PET-OMat-S (machine-learned potential) predicts that HfNiGe (P21/m) has a lowest optical phonon frequency at Γ (imaginary shown as negative) of 55.59 cm-1. PBEsol+DMFT predicts that VRe (No. 221) has a max. long-lived d moment (PM state) of 0.071 μB, a max. d-shell μ_inst of 1.753 μB and an effective mass enhancement of 1.085. HSE06 predicts that LiCN (Pnma) (+2.4% shear strain between [001] and [010]) has an electron band mass of 1.33 m₀. PBEsol predicts that MnFeCoNi (No. 47) (at 3 GPa) has a volume of 10.4 Å³ per atom. PET-OMat-S (machine-learned potential) predicts that Ga₂GeN (No. 194) (at 6 GPa) has a volume of 13.8 Å³ per atom. HSE06 gives Mg₄Pb₃S₆Se (No. 160) a volume of 27.9 Å³ per atom. LDA gives BiTaS₄ (No. 10) (remark: without LO-TO splitting) a highest-frequency Γ mode without LO–TO splitting of 352 cm-1. PBEsol predicts that Ta3Rh (Cmcm) has a ΔEf of -0.21 eV per atom. PBEsol gives KLaSn2O6 (I-42m) a ΔEf of -2.21 eV per atom. PET-OMat-S+D3(BJ) (machine-learned potential) gives sulfur (No. 14) (-2.4% biaxial strain in the (100) plane) a volume of 22.6 Å³ per atom. Experiment gives unstrained S (P21/c) a volume of 24.41 Å³/atom (diffraction). PBEsol predicts that Sn₃AsO₄F₃ (No. 146) has a hole effective mass mh* harmonically averaged over directions of 2.250 m₀. GAM gives Ba₂GdSbO₆ double perovskite a volume of 15.9 Å³ per atom. B1WC gives SrBiFeSnO6 (R3) (remark: not the ground state) a calculated band gap of 2.70 eV. HSEsol gives L12 uranium trialuminide (remark: not the ground state) a D(E) averaged from about 0.2 eV below to about 0.2 eV above EF of 0.392 states/eV per atom, a spin polarization around the Fermi energy of 8.50 % and a maximum site-projected spin moment of 2.333 μB. HSE06 gives Na₄LiI₅ (No. 166) (-1% biaxial strain in the (11-20) plane) a volume of 32.3 Å³ per atom. PET-OMAD-S (machine-learned potential) predicts that Cd3S2Te (Immm) has a ΔEf of -0.41 eV per atom.